Crystal & Symmetry & Case & experimental value & Method & Remark & Result \\
\hline
(001)-oriented Al₂Zn surface & Immm, orthorhombic & t_film = 8.5 Å & - & DFT-PBEsol & - & work function Φ 3.87 eV \\
(110)-oriented HfMgN₂ surface & I4̄2d, tetragonal & t_film = 6.9 Å & - & HSE06@PBE & - & theoretical VBM–CBM gap 2.23 eV \\
Al₃Zr & C2/m, monoclinic & - & - & DFT-r2SCAN & - & density of electronic states g(E) within roughly 0.4 eV on either side of the Fermi level 0.244 states/eV per atom \\
AsCoLi & P4/nmm, tetragonal & neutral C interstitial defect (Cᵢ), supercell of 24 atoms & - & DFT-PBEsol & - & density of electronic states g(E) within roughly 0.4 eV on either side of the Fermi level 0.586 states/eV per atom; spin polarisation in the vicinity of the Fermi level 3.41 %; total spin moment per cell 0.650 Bohr magnetons; maximum atom-resolved spin moment 0.121 Bohr magnetons \\
LiO4I & I41/a & sheet, 5 layers & - & PBE0@PBE & - & electron affinity 5.82 eV \\
MoSeTe & P6₃mc, hexagonal & nanosheet, 4-layer stack & - & PBE+D3(BJ) & doubtful & work function Φ 3.41 eV \\
Ce2RuFeSi2 & P-4m2 & - & - & DFT-PBEsol & - & net magnetization 0.09 μB per atom \\
Ga₂SeTe & P3m1, trigonal & - & GaTe0.5Se0.5 (alloy, monoclinic, C2/m): band gap = 1.8 eV (nanostructure, photoluminescence) & PBE+D4 & - & theoretical VBM–CBM gap 0.31 eV \\
CSnZr₂ MAX phase & P6₃/mmc, hexagonal & - & - & DFT (LDA) & doubtful: it includes the strain energy of another functional's geometry & enthalpy of formation -0.87 eV atom⁻¹ \\
(110)-oriented GeMoSi surface & I4mm, tetragonal & t_film = 4.6 Å & - & DFT-PBEsol & - & density of electronic states g(E) within roughly 0.2 eV on either side of the Fermi level 0.739 states/eV per atom \\
Al₂In₄N₈ScY & Fmm2, orthorhombic & - & - & DFT-r2SCAN & doubtful: the cell and its end members may not have kept one structure & energy of mixing ΔE_mix (reference states: ScIn₂AlN₄ and YIn₂AlN₄, both in space group Pmm2) 3.008 meV atom⁻¹ \\
AlAsAuBr & Cc, monoclinic & - & - & PBE+D3 & - & theoretical maximum gap around the Fermi energy 1.583 eV; theoretical energy of the lowest unoccupied state relative to the highest occupied state 1.583 eV \\
Zn2STe & P3m1 & (11-20) surface, 4.0 Å film & - & DFT-PBEsol & - & E_surf 0.23 J/m2 \\
(101̄0)-oriented OZn surface & - & t_film = 14.0 Å & bulk OZn (P63mc): band gap = 3.2 eV (300 K) & DFT-PBEsol & - & theoretical VBM–CBM gap 0.79 eV \\
GeHfO₈Si₂ & P1̄, triclinic & - & - & DFT-PBE & - & enthalpy of formation -2.42 eV atom⁻¹ \\
MoSeTe₃W & P3m1, trigonal & neutral W monovacancy (V_W), supercell of 24 atoms & - & DFT (LDA) & - & total spin moment per cell 0.000 Bohr magnetons; maximum atom-resolved spin moment 0.000 Bohr magnetons \\
Cd₃SeTe₃Zn & Amm2, orthorhombic & - & - & PET-OMAD-S+D3(BJ) (machine-learned potential) & - & enthalpy of formation -0.33 eV atom⁻¹ \\
K2Sb4S7 & C2/c & neutral Sb-on-K antisite, 26-atom cell & - & rev-vdW-DF2 & - & theoretical energy of the lowest unoccupied state relative to the highest occupied state 0.000 eV \\
S₄Se₂W₃ & Cm, monoclinic & nanosheet, thickness 1 layer & - & DFT-HSE06 & doubtful: the step to a band edge, which was taken from another method's bands, may not hold here & theoretical VBM–CBM gap 2.37 eV \\
Sn3Ge5 & P3m1 & Tl substituting for Sn (site 1 of 3), 1 in 12 & - & DFT-PBEsol & - & cell length a 4.239 Å; lattice constant c 13.95 Å; mean dopant-site bond length (CN = 4) 2.626 Å; volume change per atom 0.064 % \\
GeN₄SiSn & Imma, orthorhombic & Sb atom occupying a Ge lattice site (Sb_Ge), site fraction 1/4 & - & DFT (LDA) & doubtful: it includes the strain energy of another functional's geometry & substitution energy E_sub 3.34 eV \\
CSi & P6̄m2, hexagonal & - & CSi (phase not stated): formation enthalpy = -15 kcal/mol (298 K) & SevenNet-0 (machine-learned potential) & doubtful: it includes the strain energy of another functional's geometry & enthalpy of formation 0.45 eV atom⁻¹ \\
heazlewoodite (Ni₃S₂) & - & (101̄1) surface plane, t_film = 12.2 Å & - & MACE-MPA-0 (machine-learned potential) & - & E_surf 0.74 J/m2 \\
MoSe₂Te₂W & P3m1, trigonal & neutral W antisite on the Se site (W_Se) (next to 3 W), 24-atom supercell, referenced to the pure elements & - & DFT-PBE & doubtful: it includes the strain energy of another functional's geometry & defect formation enthalpy ΔHf 5.11 eV \\
zinc-blende HgSe & F-43m & (110) surface, 10.9 Å film & bulk HgSe (F-43m): band gap = 0.0 eV (zero-gap material) & DFT-HSE06 & - & theoretical minimum direct band gap 0.990 eV \\
(010)-oriented ferroelectric NNaO₂ surface & - & t_film = 13.7 Å & - & DFT-r2SCAN & - & IP 6.58 eV \\
SrRu2As2 & I4/mmm & (100) surface, 8.3 Å film & - & DFT-PBEsol & - & avg. NN distance rNN 2.560 Å; slab thickness between the outermost nuclei 6.484 Å; separation of the closest pair of atoms 2.361 Å \\
Al₅CuMoW & P4/mmm, tetragonal & - & - & DFT-PBE & - & density of electronic states g(E) within roughly 0.4 eV on either side of the Fermi level 0.172 states/eV per atom \\
HfN₂Zr & R3̄m, rhombohedral & Mo atom occupying a Zr lattice site (Mo_Zr), site fraction 1/7 & - & DFT-r2SCAN & - & substitution energy E_sub 3.11 eV \\
half-Heusler PtSbSc & - & neutral Sc antisite on the Sb site (Sc_Sb), supercell of 24 atoms & - & mBJ & - & total spin moment per cell 2 Bohr magnetons; maximum atom-resolved spin moment 0.270 Bohr magnetons \\
B1 CdO & - & P atom occupying an O lattice site (P_O), site fraction 1/16 & - & HSEsol & doubtful & total spin moment per cell 0.250 Bohr magnetons; maximum atom-resolved spin moment 0.044 Bohr magnetons \\
(001)-oriented monoclinic AlNbO₄ surface & - & t_film = 6.2 Å & - & DFT-PBEsol & - & E_surf 0.82 J/m2 \\